Within DFT-PBEsol, Sc2InAl2GaN6 (space group Pm) is found to have a static dielectric constant of 39.4.
Within PET-OMat-S (machine-learned potential), KNa2N9 (space group C2/m) is found to have a bulk modulus of 22 GPa.
Within Stillinger-Weber (force field), Cd4SSe3 (space group Pm) ((001) plane strained biaxially by +1.6%) (remark: without LO-TO splitting) is found to have a highest zone-center phonon frequency of 349 cm-1.
Y2TeH4 (space group R-3m) was studied in RPA@r²SCAN (remark: doubtful: it includes the strain energy of another functional's geometry), where its formation energy equals -0.95 eV/atom.
YGe3 (space group Cmcm) (uniaxial strain ∥ [010]: -1%) was studied in CHGNet 0.3.0 (machine-learned potential) (remark: without LO-TO splitting), where its highest zone-center phonon frequency equals 187 cm-1.
Within DFT-PBEsol, tetragonal diplatinum silicide is found to have a volume of 15.3 Å³/atom. Experiment gives it a volume of 15.49 Å³/atom (diffraction).
Within DFT-HSE06, Rb2KTeH (space group P4/mmm) is found to have a computed band gap of 3.24 eV.
Within DFT-r2SCAN, Al3AsSb2 (space group P3m1) is found to have a lattice constant a of 4.256 Å, a lattice constant c of 10.43 Å, a density of 4.054 g/cm³, a mean distance to the nearest neighbour of 2.567 Å, a shortest distance from As to its first shell of neighbours of 2.467 Å and a longest distance from As to its first shell of neighbours of 2.561 Å.
Within DFT-r2SCAN, Sn2Ge2S3Se (space group Cm) (remark: doubtful: it relaxed to a cell whose proportions differ from the given one's by over 8%) is found to have a transverse speed of sound in a polycrystal of 1.896 km/s and an elastic Debye temperature of 216.7 K.
LaRh3Ga2 (space group P6/mmm) was studied in DFT-HSE06, where its formation energy equals -1.01 eV/atom.
Within PET-OMat-S (machine-learned potential), MgCuPd2 (space group P4/mmm) (at the lattice parameters of MgPtPd2) is found to have a lowest optical phonon at the zone centre (negative if imaginary) of 108.1 cm⁻¹.
Within HISS, YSbO4 (space group I41/a) (remark: doubtful) is found to have a hole mass (harmonic mean over directions) of 1.315 m_e.